crystal	symmetry	system	method	remark	result	experiment
hexagonal Ru3Ge	No. 194	with the lattice vectors of Fe3Ge	TASK	-	calculated band gap 0.00 eV	-
trigonal ZrWSe2Te2	No. 164	-	rev-vdW-DF2	-	bulk modulus 38 GPa	-
cubic ZrNiCuIn	No. 216	-	r²SCAN	-	volume 15.8 Å³/atom	-
trigonal CV2	No. 164	+2% biaxial strain parallel to (11-20)	HSE06	-	mean Fermi velocity 2.791 10⁵ m/s; energy relative to the unstrained cell 12.32 meV/atom; mean in-plane stress, positive in tension 9.297 GPa	-
Cd3Hg2Se5	Imm2	-	Stillinger-Weber (force field)	-	shear modulus (Hill average) 25.68 GPa; Young's modulus (Hill average) 66.30 GPa; Poisson's ratio (Hill average) 0.291; longitudinal speed of sound in a polycrystal 3.590 km/s; transverse speed of sound in a polycrystal 1.950 km/s; elastic Debye temperature 213.7 K	-
orthorhombic InGa4P3Sb2	No. 44	+1.6% [001] uniaxial strain, lateral dimensions fixed	HSE06	-	calculated smallest direct gap 0.692 eV; energy relative to the unstrained cell 1.939 meV/atom; uniaxial stress, positive in tension 1.661 GPa	-
trigonal Rb6OSe2	No. 164	-	PBEsol	doubtful	hole mass (harmonic mean over directions) 1.473 m_e	-
Ni2In-type MnFeGe	P63/mmc	+2% uniaxial strain along [1-100]	r²SCAN	doubtful: the cells may differ in a second way, such as a distortion that only some of them made, so their differences needn't come from the stated change	shortest distance from Mn to its first shell of neighbours 2.610 Å	-
triclinic C14H18Br2N2Pd	No. 2	-	optB88-vdW	doubtful	hole mass (harmonic mean over directions) 4.568 m_e	-
cubic AuGeSb	No. 216	-	HSE12s	-	calculated band gap 0.00 eV	-
rhombohedral HfTa2CrC3	No. 160	-	r²SCAN	doubtful: a missing or small moment may come from starting with too little spin, or none	density 12.51 g/cm³; mean distance to the nearest neighbour 2.152 Å; lattice constant a 3.124 Å; lattice constant c 29.60 Å; mean distance from the Cr site to its 3 nearest neighbours 1.973 Å	-
hexagonal yttrium oxyfluoride	No. 194	-	HSE06	-	calculated smallest direct gap 5.683 eV	YOF (R-3m): band gap = 7.2 eV (powder)
tetragonal Rh3Pt5	No. 119	-	PET-OMAD-S (machine-learned potential)	-	bulk modulus 268 GPa	-
trigonal Ni2Ag2In5Bi	No. 156	-	HSE06	-	volume 21.1 Å³/atom	-
tetragonal MnPdNiGa	No. 119	ε_biax = +2% in the (001) plane, all other strains zero	PBEsol	-	orbital moment of the most magnetic element 0.025 μB; energy relative to the unstrained cell 11.08 meV/atom; mean in-plane stress, positive in tension 6.517 GPa	-
Al2PSb	I-42d	-2.4% uniaxial strain along [100]	PET-OMat-S (machine-learned potential)	-	energy relative to the unstrained cell 2.923 meV/atom; uniaxial stress, positive in tension -1.529 GPa	-